We ran PET-OMAD-S (machine-learned potential) on YSc₂AlN₄ [No. 119] (remark: without LO-TO splitting) and found that its highest zone-center phonon is 629 cm⁻¹.

When zinc-blende CdS [No. 216] (+2% strain along [111], no Poisson relaxation) is calculated with AM05 (remark: without LO-TO splitting), the highest zone-center phonon is 228 cm⁻¹. Experimentally, CdS (F-43m) has a highest zone-centre phonon of 246 cm⁻¹ (film, 4.1 nm, 100 K, in situ resonant Raman).

When ordered ZnSe₀.₅Te₀.₅ [No. 156] (under +1.5% shear between [11-20] and [1-100]) is calculated with PET-OMAD-S (machine-learned potential) (remark: without LO-TO splitting), the highest zone-center phonon is 210 cm⁻¹.

When ordered Sr₀.₅Ca₀.₅O [No. 166] (at a pressure of 2 GPa) is calculated with r²SCAN (remark: without LO-TO splitting), the highest zone-center phonon is 467 cm⁻¹.

We ran PBE on wurtzite BP (+3% strain along [11-20], no Poisson relaxation) (remark: without LO-TO splitting) and found that its highest zone-center phonon is 780 cm⁻¹. In the lab, unstrained BP (zinc blende, F-43m) shows a highest zone-centre phonon of 794 cm⁻¹ (300 K, Raman scattering).

We ran PET-OMat-S (machine-learned potential) on HfNb3CN3 [Amm2] (remark: without LO-TO splitting) and found that its highest zone-center phonon is 701 cm⁻¹.

We ran PBE on elpasolite Cs₂NaYBr₆ (remark: without LO-TO splitting) and found that its highest zone-center phonon is 197 cm⁻¹.

When NbTiO₄ [No. 65] is calculated with PBE (remark: without LO-TO splitting), the highest zone-center phonon is 628 cm⁻¹.

We ran SevenNet-0 (machine-learned potential) on Zr₂SnSiO₈ [No. 47] (remark: without LO-TO splitting) and found that its highest zone-center phonon is 804 cm⁻¹.

When CdZn₂O₃ [No. 119] ((001) biaxial strain, ε = +1.5%) is calculated with PBEsol (remark: without LO-TO splitting), the highest zone-center phonon is 497 cm⁻¹.

When ordered Ga₀.₈Al₀.₂As [No. 119] is calculated with LDA (remark: without LO-TO splitting), the highest zone-center phonon is 386 cm⁻¹.

When MoTi₄V₂N₇ [No. 160] is calculated with SevenNet-l3i5 (machine-learned potential) (remark: without LO-TO splitting), the highest zone-center phonon is 648 cm⁻¹.

We ran r2SCAN+D3(BJ) on LiOH [No. 129] (uniaxially strained by -2.4% along [110]) (remark: without LO-TO splitting) and found that its highest zone-center phonon is 3860 cm⁻¹. In experiments on unstrained LiOH (P4/nmm), the highest zone-centre phonon is 3678 cm⁻¹ (powder, infrared absorption).

When CdZnSeTe [P3m1] (+0.5% biaxial strain in the (0001) plane) is calculated with PBE (remark: without LO-TO splitting), the highest zone-center phonon is 192 cm⁻¹.

We ran SevenNet-l3i5 (machine-learned potential) on Ca2Nb2O7 [Cmc21] (remark: without LO-TO splitting) and found that its highest zone-center phonon is 854 cm⁻¹.

We ran MACE-MPA-0+D3(BJ) (machine-learned potential) on InScO3 [R3c] (remark: without LO-TO splitting) and found that its highest zone-center phonon is 623 cm⁻¹.

When tetragonal LaOCl is calculated with PBEsol (remark: without LO-TO splitting), the highest zone-center phonon is 460 cm⁻¹.

We ran PET-OMAD-S (machine-learned potential) on ordered Ge₀.₇₅Si₀.₂₅ [No. 160] ((10-10) biaxial strain, ε = -2%) (remark: without LO-TO splitting) and found that its highest zone-center phonon is 400 cm⁻¹.

When PbTiO₃ [No. 160] is calculated with PBEsol (remark: without LO-TO splitting), the highest zone-center phonon is 564 cm⁻¹. As measured, PbTiO3 (tetragonal perovskite, P4mm) has a highest zone-centre phonon of 626.8 cm⁻¹ (ceramic, 300 K, unpolarised Raman).

When ordered GaTe₀.₅Se₀.₅ [No. 160] ((0001) biaxial strain, ε = -1.5%) is calculated with MACE-MPA-0+D3(BJ) (machine-learned potential) (remark: without LO-TO splitting), the highest zone-center phonon is 271 cm⁻¹.

We ran PBEsol on Mg₂CdZnO₄ [No. 156] ((11-20) biaxial strain, ε = -1%) (remark: without LO-TO splitting) and found that its highest zone-center phonon is 619 cm⁻¹.

We ran PBE on wurtzite InAs [P63mc] (remark: without LO-TO splitting) and found that its highest zone-center phonon is 201 cm⁻¹. Experiment gives InAs (P63mc) a highest zone-centre phonon of 217.2 cm⁻¹ (nanostructure, 78 K, Raman scattering).

We ran PBEsol on rock-salt LuS [Fm-3m] (remark: without LO-TO splitting) and found that its highest zone-center phonon is 293 cm⁻¹.

We ran LDA on SnF₂ [No. 225] (cell parameters taken from PbF₂) (remark: without LO-TO splitting) and found that its highest zone-center phonon is 217 cm⁻¹.

We ran PBE on BeZnO₂ [No. 156] (remark: without LO-TO splitting) and found that its highest zone-center phonon is 821 cm⁻¹.

When ordered Si₀.₅Ge₀.₅ [No. 166] ((0001) biaxial strain, ε = +1%) is calculated with PBE (remark: without LO-TO splitting), the highest zone-center phonon is 455 cm⁻¹. Experimentally, Si0.5Ge0.5 (diamond-type random alloy, Fd-3m) has a highest zone-centre phonon of 490 cm⁻¹ (film, 300 K, Raman scattering).

When InGaAl₂N₄ [No. 156] is calculated with PBE (remark: without LO-TO splitting), the highest zone-center phonon is 783 cm⁻¹.

When ScInN2 [R-3m] (-2.4% biaxial strain in the (0001) plane) is calculated with PET-OMAD-S (machine-learned potential) (remark: without LO-TO splitting), the highest zone-center phonon is 605 cm⁻¹.

When ZnTe ((001) biaxial strain, ε = +2.4%) is calculated with r²SCAN (remark: without LO-TO splitting), the highest zone-center phonon is 169 cm⁻¹. Measurements on unstrained ZnTe (F-43m) find a highest zone-centre phonon of 176.8 cm⁻¹ (inelastic neutron scattering at room temperature).

We ran Vashishta (force field) on zinc-blende InP [F-43m] (+2.4% biaxial strain in the (001) plane) (remark: without LO-TO splitting) and found that its highest zone-center phonon is 303 cm⁻¹. Experiment gives unstrained InP (zinc blende (B3), F-43m) a highest zone-centre phonon of 306.9 cm⁻¹ (confocal micro-Raman).

We ran SevenNet-0 (machine-learned potential) on Pb₂RuSnO₆ [No. 123] (remark: without LO-TO splitting) and found that its highest zone-center phonon is 721 cm⁻¹.

We ran PBE on w-BN (+2.4% strain along [1-100], no Poisson relaxation) (remark: without LO-TO splitting) and found that its highest zone-center phonon is 1095 cm⁻¹. In experiments on unstrained BN (hexagonal layered (h-BN), P63/mmc), the highest zone-centre phonon is 1365 cm⁻¹ (powder, Raman spectroscopy).